DFT results

Compound & Space group & System & Functional & Remark & Result & experiment \\
\hline
TaSnSe$_{2}$ & P$\bar{6}$m2, hexagonal & -2.25% uniaxial strain along [1-100], other dimensions held & DFT-r2SCAN & - & average nearest-neighbor distance 2.663 angstrom; shortest Ta–neighbor distance in the first coordination shell 2.568 angstrom; maximum distance from Ta to its first-shell neighbors 2.583 angstrom & - \\
SrSnS2 & R-3m & - & DFT-r2SCAN & - & mass density 4.234 g/cm^3; average nearest-neighbor distance 2.975 angstrom; cell parameter a 4.215 angstrom; c-axis lattice parameter 20.68 angstrom; average Sn-site bond length (6 nearest neighbors) 2.968 angstrom & - \\
GaAl$_{2}$As$_{3}$ & C222$_{1}$, orthorhombic & on the lattice of GaAl2P3 & evGW0@r2SCAN & - & theoretical bandgap 1.72 eV & - \\
Li$_{2}$PtSb & F$\bar{4}$3m, cubic & - & DFT-HSE06 & - & atomic volume 15.5 Å3/atom & - \\
Cs$_{2}$ZnSi & Cmcm, orthorhombic & - & DFT-PBEsol & - & orientationally averaged effective hole mass (harmonic average) 0.462 m_0; Voigt–Reuss–Hill shear modulus 4.34 GPa; Young's modulus (Voigt–Reuss–Hill average) 11.86 GPa; Hill-averaged Poisson ratio 0.367; longitudinal wave speed c$_{L}$ in a polycrystal 2.234 km/s; transverse elastic wave velocity in the polycrystal 1.023 km/s & - \\
TiIr$_{7}$ & Fm$\bar{3}$m, cubic & +1% biaxial strain in the (001) plane & HISS+SOC & - & atomic volume 14.1 Å3/atom & - \\
delta-NbNi$_{3}$ & - & -1.6% biaxial strain in the (010) plane & DFT-r2SCAN & - & density of states within about 0.2 eV of the Fermi energy 0.634 states/eV per atom; energy relative to the unstrained structure 8.253 meV/atom; ⟨σ$_{∥}$⟩ (tension positive) -6.950 GPa & - \\
BaGa & C2/m, monoclinic & - & DFT (LDA) & - & theoretical bandgap 0.00 eV & - \\
ordered Ba$_{0.5}$Sr$_{0.5}$WO$_{4}$ & I$\bar{4}$, tetragonal & - & TM & - & orientationally averaged effective hole mass (harmonic average) 2.619 m_0; ΔE$_{mix}$ vs. I41/a BaWO$_{4}$ and I41/a SrWO$_{4}$ 8.932 meV/atom & - \\
AgPbAlTe$_{3}$ & Cm, monoclinic & - & DFT-HSE06 & - & theoretical E$_{g}$^dir 1.683 eV & - \\
ordered Hf$_{0.5}$Ti$_{0.5}$GaSb & Imma, orthorhombic & - & OFR2 & - & atomic volume 19.9 Å3/atom & - \\
antiperovskite Gd$_{3}$AlC & - & -2.4% biaxial strain in the (001) plane & DFT-PBEsol & - & softest optical mode frequency at q = 0 (negative if unstable) 42.04 cm^-1 & - \\
SnSb$_{2}$Te$_{4}$ & R$\bar{3}$m, rhombohedral & +2.4% biaxial strain in the (0001) plane & DFT (LDA) & - & atomic volume 31.5 Å3/atom & unstrained SnSb2Te4 (R-3m): volume 31.94 Å³/atom (diffraction) \\
Mg$_{2}$PbSiSb$_{4}$ & I$\bar{4}$, tetragonal & - & DFT-PBEsol & - & atomic volume 32.8 Å3/atom & - \\
KHg$_{2}$BSe$_{2}$S$_{2}$ & Pmn2$_{1}$, orthorhombic & - & PBEsol+D3(BJ) & doubtful & density of states within about 0.4 eV of the Fermi energy 0.113 states/eV per atom & - \\
CsTlZrF$_{6}$ & P312, trigonal & - & DFT-r2SCAN & - & atomic volume 23.8 Å3/atom & - \\
CaNiGa$_{2}$ & Cmcm, orthorhombic & - & DFT-r2SCAN & - & ρ(300 K) 17.6 μΩ·cm & - \\
PbGe$_{8}$C & R3m, rhombohedral & - & r2SCAN+rVV10 & - & atomic volume 22.0 Å3/atom & - \\
Ca2MgAsClI2 & Pm & - & DFT-PBEsol & - & theoretical E$_{g}$^dir 1.134 eV & - \\
InGaB$_{3}$As$_{5}$ & Cm, monoclinic & - & r2SCAN+D3(BJ)-ATM & - & average electron effective mass 0.36 m_0 & - \\
Sc$_{2}$MoGa$_{3}$ & R$\bar{3}$m, rhombohedral & - & DFT-PBEsol & - & E$_{form}$ -0.50 eV per atom & - \\
Fr$_{2}$SnCl$_{4}$ & I4/mmm, tetragonal & - & DFT-PBEsol & - & average electron effective mass 0.24 m_0 & - \\
Xe & P63/mmc & at 3 GPa & optB86b-vdW & without LO-TO splitting & highest Γ-point phonon frequency 90 cm^-1 & - \\
Cs$_{2}$Zn$_{2}$SnTe$_{4}$ & C2/m, monoclinic & on the lattice of Cs2Cd2SnTe4 & DFT-r2SCAN & without LO-TO splitting & highest Γ-point phonon frequency 187 cm^-1 & - \\